1. Zr2NbHfO8 in Fmm2, neutral interstitial H atom (H_i), calculated in a cell of 24 atoms: GGA-PBEsol (remark: doubtful) density of states within about 0.4 eV of the Fermi level 0.186 states/eV per atom
2. Cs4Si2AsP3 in Cm: HSE06@PBE theoretical band gap 1.98 eV
3. Li4PH(001) surface in I4_1/a, film thickness 9.0 Å: MS2 (remark: doubtful: it includes the strain energy of another functional's geometry) surface energy 0.73 J/m2
4. Al4PAs2Sb in P-42m: PET-OMat-S (machine-learned potential) volume 24.4 Å³/atom
5. AlTi(010) surface in C2/m, film thickness 13.2 Å: PET-OMat-S (machine-learned potential) surface energy 1.85 J/m2
6. Cd2TeSe in P-4m2, neutral vacant Se site (Va_Se), calculated in a cell of 32 atoms: GGA-PBE theoretical widest gap near the Fermi level 0.965 eV, theoretical gap between filled and empty levels 0.965 eV
7. GeSiCSn in R3m: MACE-MPA-0 (machine-learned potential) formation energy 0.35 eV/atom
8. Sr3CaZn2N4 in Amm2: GGA-PBEsol shear modulus (Hill average) 38.72 GPa, Young's modulus (Hill average) 99.07 GPa, highest zone-centre vibration of the computed cell 679.3 cm⁻¹, energy of mixing from Ca2ZnN2 and Sr2ZnN2 in the I4/mmm structure 19.21 meV/atom, Poisson's ratio (Hill average) 0.279, longitudinal speed of sound in a polycrystal 5.284 km/s
9. pyrite-type NiS2(001) surface, film thickness 5.5 Å: GGA-PBEsol (remark: doubtful) density of states within about 0.2 eV of the Fermi level 0.466 states/eV per atom
10. 3R-MoSe2, nanosheet, 1-layer: LDA electron affinity 3.88 eV
11. Ti2SO in Imm2, (010) surface, 12.2 Å film: GGA-PBE (remark: doubtful: the cells may differ in a second way, such as a distortion that only some of them made, so their differences needn't come from the stated change) work function 3.60 eV
12. SnMg2S3(10-10) surface in P-3m1, film thickness 16.4 Å: HSE06@PBE theoretical smallest direct gap 1.465 eV
13. Al3Ga2As3Sb2 in Cm, neutral vacant As site (Va_As) (site 3 of 3), calculated in a cell of 30 atoms: GGA-PBEsol theoretical gap between filled and empty levels 0.000 eV
14. Sn3Ge4Si5 in P3m1, neutral Si vacancy (site 1 of 5), 36-atom cell: GGA-PBEsol mean outward shift of the defect site's first shell of neighbours -0.309 Å, largest shift of a host atom 0.637 Å
15. Ga2SeTe, nanosheet: GGA-PBEsol highest zone-centre vibration of the computed cell 296.9 cm⁻¹
16. CoMgF4 in Cmmm: GGA-PBEsol formation energy -2.55 eV/atom
17. Al7P2As5 in R3m, neutral vacant P site (Va_P) (site 1 of 2), calculated in a cell of 56 atoms: LDA (remark: doubtful: the moment doesn't fit the electron count, so bands are partly filled on this k-mesh) net spin moment of the cell 0.556 μB, largest spin moment on one atom 0.090 μB
18. anatase-type SnO2, neutral vacant Sn site (Va_Sn), 30-atom supercell, O-rich conditions: MACE-MPA-0 (machine-learned potential) formation energy 5.36 eV
19. IrSrO3 in Cmcm, neutral vacant O site (Va_O) (4-fold site), 30-site supercell, all Δμ = 0 relative to the elemental phases: MACE-MPA-0 (machine-learned potential) formation energy 3.74 eV
20. Cd2SiGeAs4 in I-4, neutral Ge vacancy, 32-atom cell: PBEsol+D3(BJ) theoretical gap between filled and empty levels 0.000 eV
21. A-type Lu2O3: r²SCAN (remark: doubtful: it includes the strain energy of another functional's geometry) formation energy -3.77 eV/atom; vs experiment: Lu2O3 (Ia-3): formation enthalpy = -1878.2 kJ/mol (298.15 K)
22. MoSi2-type Hf2Cu in I4/mmm: LDA volume 17.5 Å³/atom; vs experiment: volume = 18.64 Å³/atom (diffraction)
23. CdMg2O3(10-10) surface in P-3m1, film thickness 7.9 Å: LDA theoretical band gap 0.00 eV
24. GaInO3(0001) surface in R-3, film thickness 4.7 Å: GGA-PBEsol electron affinity 4.02 eV